Simulation summary

At the WC level, Ir3Ru3Ti3CdMg2 in #44 shows a N(E) within ~0.4 eV of E_F of 0.744 states/eV per atom.

According to PBEsol, ZnCaAsH in #166 has an elastic modulus C13 of 26.08 GPa, an elastic modulus C33 of 102.2 GPa, an elastic modulus C44 of 42.39 GPa, a Hill-averaged Poisson ratio of 0.204, a longitudinal sound speed in the polycrystalline material of 5.207 km/s and a shear sound speed (polycrystalline) of 3.176 km/s.

At the r2SCAN level, CuHg3 in #139 (remark: without LO-TO splitting) shows a top zone-centre optical mode of 102 cm-1.

According to LDA, ordered ZnSe0.25Te0.75 in #160 has an elastic modulus C13 of 34.28 GPa, an elastic modulus C33 of 107.4 GPa, an elastic modulus C44 of 23.72 GPa, a Hill-averaged Poisson ratio of 0.299, a longitudinal sound speed in the polycrystalline material of 4.038 km/s and a shear sound speed (polycrystalline) of 2.164 km/s.

At the revTPSS level, AlGa2N2As in #156 (cell parameters taken from Ga2AlN2P) shows a N(E) within ~0.4 eV of E_F of 0.124 states/eV per atom.

At the SevenNet-0 (machine-learned potential) level, Zn2Mg3S3Se2 in #160 (uniaxially strained by -2.25% along [1-100], zero transverse strain) shows a strain energy per atom of 3.350 meV atom⁻¹ and a σ_uniaxial (tensile > 0) of -2.061 GPa.

At the PBEsol level, Zn6Se2Te3S in #5 shows a min. optical phonon freq. at Γ (imag. as negative) of -65.67 cm-1.

According to vdW-DF2, SrHOBr in P63mc has a formation energy from the elements of -2.34 eV/atom.

At the PBEsol+DMFT level, 1T-VSe2 in #164 (uniaxial strain ∥ [0001]: -1%) shows a largest long-lived d-shell local moment in the paramagnetic state of 0.628 μB, a maximum short-time (τ = 0) d-shell moment of 1.929 μB and a quasiparticle mass renormalisation of 1.600.

At the PBEsol level, SnTi5 in #65 shows a λ_ep of 0.426 and an electron mean free path at 300 K of 2.290 nm.

At the PBEsol level, Li4BaAs2 in #166 shows an elastic modulus C13 of 11.91 GPa, an elastic modulus C33 of 85.77 GPa, an elastic modulus C44 of 23.69 GPa, a Hill-averaged Poisson ratio of 0.185, a longitudinal sound speed in the polycrystalline material of 4.559 km/s and a shear sound speed (polycrystalline) of 2.835 km/s.

According to LDA, CuAg2Pt3 in #164 (remark: doubtful: it includes the strain energy of another functional's geometry) has a formation energy from the elements of -0.06 eV/atom.

According to r2SCAN+SOC, BaAgZn2Ga in Imm2 (at 2 GPa) has a N(E) within ~0.2 eV of E_F of 0.416 states/eV per atom.

At the r2SCAN level, Y2MgGeN4 in #121 shows a harmonic mean of the directional hole effective masses of 1.665 mₑ.

According to B1WC, AlGa2N3 in #156 has a calculated direct band gap of 3.539 eV. In the lab, AlGa2N3 (alloy, P63mc) shows a band gap of 4.09 eV (film, photoluminescence peak).

At the PBEsol level, BaIrRhO6 in P312 shows a min. optical phonon freq. at Γ (imag. as negative) of 84.93 cm-1.